| compound | symmetry | case | functional | cell volume per atom [Å3/atom] | observed |
|---|---|---|---|---|---|
| AuHf₂ | I4/mmm | - | DFT (PBEsol) | 19.7 | volume 20.19 Å³/atom (diffraction) |
| H₂TaBiS₆ | R3 | - | DFT-LDA | 16.8 | - |
| BiPbSbTe₄ | I4̄m2 | - | r2SCAN meta-GGA | 35.9 | - |
| ordered NaBr₀.₇₅Cl₀.₂₅ | Pm3̄m | at 1 GPa | BLYP | 26.5 | - |
| cubic potassium hexachlorostannate | Fm3̄m | +0.75% biaxial strain in the (001) plane | DFT (PBE) | 30.0 | unstrained K2SnCl6 (Fm-3m): volume 27.64 Å³/atom (diffraction) |
| α-quartz SiO2 | P3221 | - | non-SCC DFTB (tight binding) | 12.3 | volume 12.56 Å³/atom (diffraction) |
| ordered In₀.₅Al₀.₅N | P3m1 | - | r2SCAN+D4 | 12.8 | - |
| monoclinic MnLi₂O₃ | - | -0.8% uniaxial strain along [010] | CHGNet 0.3.0 (machine-learned potential) | 8.6 | unstrained MnLi2O3 (C2/m): volume 8.24 Å³/atom (diffraction) |